SnSi3C2Ge2 (Cm), +2% uniaxial strain along [100] by PET-OMat-S (machine-learned potential) => volume 17.2 Å³ per atom
Al2IrPt (P4/mmm, tetragonal) by MACE-MPA-0 (machine-learned potential) => volume 14.2 Å³ per atom
WTe2 (Pmn21) by rev-vdW-DF2 => volume 26.0 Å³ per atom
CoFe (Pm-3m) by r²SCAN => volume 11.5 Å³ per atom [measured: volume 11.66 Å³/atom (diffraction)]
AlBN2 (Pmc21, orthorhombic), +2% uniaxial strain along [100] by CHGNet 0.3.0+D3(BJ) (machine-learned potential) => volume 8.1 Å³ per atom
Hf3ZrS3Se5 (P3m1), +1.2% biaxial strain in the (0001) plane by PBE+D3(BJ) => volume 23.7 Å³ per atom
LiMg2 (P-3m1) by GGA-PBEsol => volume 21.7 Å³ per atom
PbSiGe2 (Pmm2) by MACE-MPA-0 (machine-learned potential) => volume 26.5 Å³ per atom